DFT results

Al2O3 (R3m), substitutional Si impurity at the Al site (Si_Al) (5-fold site), 1 in 14 | DFT (r2SCAN) | substitution energy E_sub: 4.92 eV
Fe2P-type Ni2P(10-10) surface, 5.0 Å film | DFT (LDA) (remark: doubtful: it includes the strain energy of another functional's geometry) | surface energy: 1.83 J m⁻²
MnMgGe(100) surface (P4/nmm), 7.8 Å film | vdW-DF-C09 | electronic density of states near the Fermi level (within about 0.2 eV): 0.710 states/eV per atom | spin polarization around the Fermi energy: -7.49 % | largest single-site spin moment (m_max): 3.105 μB
VZr2N3 (P-3m1) | rev-vdW-DF2 (remark: doubtful) | electronic density of states near the Fermi level (within about 0.4 eV): 0.537 states/eV per atom
SnSiO4 (Cmmm) | hybrid DFT (HSE06) | calculated band gap: 4.40 eV
PbSiGe2 (R3m) | MS2 | electronic density of states near the Fermi level (within about 0.2 eV): 0.112 states/eV per atom
Zn3SeTe2 (F222) | Stillinger-Weber (force field) | cell volume per atom: 26.5 Å3/atom
BiNaS2(11-20) surface (R-3m), 16.3 Å film | DFT (PBE) | conduction band minimum below the vacuum level: 3.31 eV
Se (C2) | DFT (PBEsol) | calculated band gap: 0.35 eV; vs measured: Se (P3121): band gap 1.8 eV (0 K)
Zn5SeTe4(100) surface (I-4), 4.7 Å film | HSE06@PBE | ionization potential: 6.10 eV
GaAlAs2(010) surface (Cm), 6.0 Å film | PET-OMAD-S (machine-learned potential) | surface energy: 0.67 J m⁻²
B1 LiCl(001) surface, 10.1 Å film | PBE+D3(BJ) | ionization potential: 6.98 eV
GaAlAsBi(11-20) surface (R3m), 4.3 Å film | DFT (PBE) | ionization potential: 4.92 eV
NbWS4 (P-6m2), neutral W interstitial, 24-atom cell | GFN1-xTB (tight binding) (remark: doubtful: the average over energy may be far from the value at the Fermi level itself, and can even change the other way) | electronic density of states near the Fermi level (within about 0.4 eV): 0.430 states/eV per atom
ZnNiLaSi(100) surface (Cmmm), 10.4 Å film | DFT (PBEsol) | electronic density of states near the Fermi level (within about 0.2 eV): 0.625 states/eV per atom
Ge3SiO8 (C2/m), substitutional Al impurity at the Ge site (Al_Ge) (site 1 of 2), 1 in 9 | DFT (PBEsol) | length of lattice vector a: 8.741 angstrom | lattice constant b: 5.681 angstrom | cell parameter along the c axis: 4.384 angstrom | mean distance between the dopant and its 6 nearest neighbours: 1.897 angstrom | ΔV/V (per-atom volumes): -0.171 %
Hf2SSe2Te (P3m1) | rev-vdW-DF2 | bulk elastic modulus: 33 GPa
BaLi2Si (Pmmn) | DFT (PBE) | length of lattice vector a: 4.667 angstrom | lattice constant b: 6.679 angstrom | cell parameter along the c axis: 6.390 angstrom; vs measured: a = 6.74, b = 4.682, c = 6.265 Å (295 K, X-ray diffraction, on the paper's own axes)
MoWSe4 (C2/m), ultrathin sheet, 1 layer | r²SCAN+D3(BJ) | ionization potential: 5.43 eV
polar orthorhombic ZrO2(100) surface, 5.3 Å film | DFT (PBE) | surface energy: 1.00 J m⁻²; vs measured: ZrO2 (amorphous): mean surface energy 0.7 J/m² (surface enthalpy, derived from experimental data)
fcc Cu | DFT (PBE) | electronic density of states near the Fermi level (within about 0.2 eV): 0.299 states/eV per atom | Fermi velocity averaged over the Fermi surface: 10.89 10⁵ m/s
NiW(101) surface (P4/mmm), 10.8 Å film | DFT (PBEsol) | average nearest-neighbor distance: 2.579 angstrom | distance between the top and bottom atomic planes of the slab: 8.528 angstrom | closest atom–atom distance: 2.565 angstrom
K4BrCl3 (Im-3m) | PET-OMat-S (machine-learned potential) | G_Hill: 8.05 GPa | Hill-averaged Young's modulus: 20.97 GPa | highest zone-center phonon frequency of the computed cell: 127.1 1/cm | mixing enthalpy with respect to Pm-3m KCl and Pm-3m KBr: 6.654 meV per atom | isotropic Poisson ratio (VRH): 0.302 | longitudinal sound velocity vl (polycrystalline): 3.432 km s⁻¹
PtPdGe (Pm) | vdW-DF-C09 | cell volume per atom: 15.3 Å3/atom
galena (PbS) (Fm-3m) | hybrid DFT (HSE06) | calculated band gap: 0.98 eV; vs measured: band gap 0.41 eV (powder, diffuse reflectance)
Sn3TiS3Se5 (P3m1), substitutional Sb impurity at the Sn site (Sb_Sn) (site 1 of 3), 1 in 9 | PBE+D3(BJ) | length of lattice vector a: 3.707 angstrom | cell parameter along the c axis: 23.62 angstrom | mean distance between the dopant and its 6 nearest neighbours: 2.692 angstrom | ΔV/V (per-atom volumes): 0.301 %
marcasite-type FeSe2 (Pnnm), substitutional Co impurity at the Fe site (Co_Fe), 1 in 8 | DFT (PBEsol) (remark: doubtful) | total spin moment per cell: 0.905 μB | largest single-site spin moment (m_max): 0.383 μB
Ga4In2AsSb5 (Pm), substitutional Si impurity at the In site (Si_In) (next to 4 Sb), 1 in 4 | DFT (PBE) (remark: doubtful) | electronic density of states near the Fermi level (within about 0.4 eV): 0.137 states/eV per atom
Ge3Si3N8 (P-6), neutral missing N atom (v_N) (next to 2 Ge and 1 Si), 28-atom cell | DFT (PBEsol) | mean radial displacement of the defect's first coordination shell (positive outward): -0.068 angstrom | maximum atomic displacement in the host lattice: 0.145 angstrom
Ni2GeSi (P21), (001) surface, 13.8 Å film | DFT (PBEsol) | average nearest-neighbor distance: 2.310 angstrom | distance between the top and bottom atomic planes of the slab: 13.10 angstrom | closest atom–atom distance: 2.187 angstrom
Ga4SbAs3 (P-43m) | PET-MAD-S 1.6 (machine-learned potential) | bulk elastic modulus: 59 GPa
Ta2WSi6 (C222), (001) surface, 6.6 Å film | DFT (PBEsol) (remark: doubtful: it includes the strain energy of another functional's geometry) | surface energy: 2.61 J m⁻²